ordered Mg0.5Zn0.5O (P-3m1, #164), ε = +1% along [0001], all other strain components zero | GGA-PBEsol | theoretical band gap 1.8 eV; vs experiment: Mg0.5Zn0.5O (alloy, P63mc): band gap = 4.5 eV (film)
Cd2CsBO3Cl2 (R32, #155) | MS1 | enthalpy of formation -1.7 eV/atom
ordered CdS0.25Se0.75 (Pmmm, #47) | LDA | density of states N(E) averaged over approximately E_F ± 0.2 eV 0.298 states/eV per atom
Fr2Cs3NaH6 (Cm) | r²SCAN+SOC | theoretical band gap 2.4 eV
TiSiC2 (R3m, #160) | PET-OMat-S (machine-learned potential) | minimum optical phonon frequency ω_min at the Γ point (imaginary modes negative) 151.2 1/cm
GaZnLa (P6_3/mmc, #194) | vdW-DF3-opt1 | density of states N(E) averaged over approximately E_F ± 0.2 eV 0.742 states/eV per atom
Ag4EuSb2 (R-3m, #166) | HSE | theoretical band gap 0.0 eV
Cu2Te2S (C2/m, #12) | N12 | enthalpy of formation 0.0 eV/atom
Pd2YLaO5 (Pm, #6) | SevenNet-0 (machine-learned potential) | V/N 14 A^3/atom
HfRu2B2 (I4/mmm), at 12 GPa | HISS+SOC | minimum optical phonon frequency ω_min at the Γ point (imaginary modes negative) 104.2 1/cm
Zn3Pt2Rh (P4/mmm, #123) | GGA-PBEsol | V/N 14 A^3/atom
ZnSe (R3m) | PET-MAD-S 1.6 (machine-learned potential) | mean κ_lat (T = 300 K) 15.91 W/(m·K) | κ_L perpendicular to c at 300 K 16.82 W/(m·K) | directionally averaged lattice thermal conductivity at 300 K without isotope scattering 16.81 W/(m·K); vs experiment: ZnSe (F-43m): thermal conductivity = 18 W/(m K) (300 K, CVD material); ZnSe (sphalerite, F-43m): thermal conductivity = 19 W/(m K)
α-CdP2, -1.5% [010] uniaxial strain | r²SCAN (remark: without LO-TO splitting) | top zone-centre optical mode 465 1/cm; vs experiment: unstrained CdP2 (P43212): highest zone-centre phonon = 465.7 cm⁻¹ (single crystal, infrared reflectance)
ordered Ge0.8Si0.2 (C2/m, #12) | PET-OMAD-S (machine-learned potential) | enthalpy of formation 0.0 eV/atom
SnMgAg (I4mm, #107) | PBEsol+SOC (remark: doubtful: it includes the strain energy of another functional's geometry) | enthalpy of formation -0.1 eV/atom
Al3PAs2 (P6_3mc, #186), constrained to the Ga3PAs2 lattice | HSE | theoretical band gap 2.3 eV